Computed values

| Formula | Space group | Case | Theory | Remark | Result | measured |
|---|---|---|---|---|---|---|
| SnRu2Ti | Fm-3m, no. 225 | lattice fixed to that of ZrRu2Sn | DFT (PBEsol) | without LO-TO splitting | ω_max(Γ) 193 cm-1 | - |
| Mg2SiGeSe6 | R3, no. 146 | - | DFT (LDA) | - | calculated Eg 0.16 eV | - |
| GaMgNiRu | F-43m, no. 216 | lattice fixed to that of RuNiZnGa | rVV10 | without LO-TO splitting | ω_max(Γ) 338 cm-1 | - |
| KAcPH | P4/nmm | - | SevenNet-0 (machine-learned potential) | without LO-TO splitting | ω_max(Γ) 923 cm-1 | - |
| IrLiS2 | P-3m1, no. 164 | - | PET-MAD-S 1.6 (machine-learned potential) | without LO-TO splitting | ω_max(Γ) 353 cm-1 | - |
| tetragonal silicon(IV) sulfide | - | uniaxial strain ∥ [100]: -0.5% | DFT (r2SCAN) | - | lowest ω_opt(Γ) (< 0 if imaginary) 125.2 cm-1 | - |
| Al3BP3As | Pmm2, no. 25 | (001) plane strained biaxially by -1.5% | DFT (PBEsol) | without LO-TO splitting | ω_max(Γ) 654 cm-1 | - |
| CoRuScP2 | I-4m2, no. 119 | - | PET-OMat-S (machine-learned potential) | without LO-TO splitting | ω_max(Γ) 512 cm-1 | - |
| CsMgRbF4 | I4mm, no. 107 | - | r2SCAN+D3(BJ) | - | ε(0) 6.0 | - |
| Al2GaIn3Sb6 | Pmm2, no. 25 | - | PET-OMAD-S (machine-learned potential) | - | formation energy from the elements -0.09 eV atom⁻¹ | - |
| chalcopyrite magnesium silicon arsenide | - | (001) plane strained biaxially by +3% | DFT (r2SCAN) | without LO-TO splitting | ω_max(Γ) 390 cm-1 | - |
| ZnTi2Hf | P4/mmm, no. 123 | - | DFT (r2SCAN) | doubtful | mean magnitude of the group velocity on the Fermi surface 2.098 10⁵ m/s | - |
| 2H-carborundum | - | +1.2% [11-20]/[1-100] shear strain | hybrid DFT (HSE06) | - | calculated Eg 3.19 eV | unstrained SiC (2H, P63mc): band gap = 3.2 eV |
| InHgI | F-43m, no. 216 | - | DFT (LDA) | - | calculated Eg 0.75 eV | - |
| SiP | R-3m | - | PBEsol on HSE06 bands+SOC | doubtful | directionally averaged hole mobility at 300 K 362.6 cm²/(V s); hole drift mobility μp (⊥ c, T = 300 K) 153.3 cm²/(V s); out-of-plane (c-axis) hole mobility at 300 K 781.1 cm²/(V s); average μh in the strain plane at 300 K 153.3 cm²/(V s); μp normal to the strained plane at 300 K 781.1 cm²/(V s) | - |
| MgNaBO3 | P-1, no. 2 | - | DFT (r2SCAN) | - | atomic volume 10.5 Å³/atom | MgNaBO3 (C2/c): volume = 10.02 Å³/atom (295 K, diffraction) |
| Si2GeSn | Fmm2, no. 42 | under 3 GPa pressure | DFT (PBEsol) | - | atomic volume 24.2 Å³/atom | - |
| BaMgIn3 | I4mm | - | hybrid DFT (HSE06) | - | atomic volume 29.7 Å³/atom | - |
| Li2NaInCl6 | R3 | - | DFT (PBEsol) | without LO-TO splitting | ω_max(Γ) 287 cm-1 | - |
| ilmenite NiTiO3 | R-3 | -1% uniaxial strain along [0001] | r2SCAN+rVV10 | not the ground state | total magnetic moment per atom 0.40 μB/atom | unstrained NiTiO3 (R-3): saturation moment per atom = 0.446 μB (in a saturating field, 1.5 K, pulsed-field magnetisation) |
| InScN2 | Pmmn, no. 59 | - | HSE12 | - | calculated minimum direct band gap 3.496 eV | - |
| Nb3VC2P2 | P3m1, no. 156 | - | r2SCAN+SOC | - | DOS near EF (about ±0.2 eV) 0.369 states/eV per atom | - |
| CuCaSrBa2 | P4/mmm, no. 123 | lattice fixed to that of Ba2SrCaAg | r2SCAN-L | - | DOS near EF (about ±0.2 eV) 1.080 states/eV per atom | - |
| Sc3Se2S2 | C2/m | +3% biaxial strain in the (001) plane | DFT (PBEsol) | - | DOS near EF (about ±0.2 eV) 0.304 states/eV per atom; total energy per atom referenced to zero strain 16.86 meV/atom; average in-plane stress (tensile positive) 4.165 GPa | - |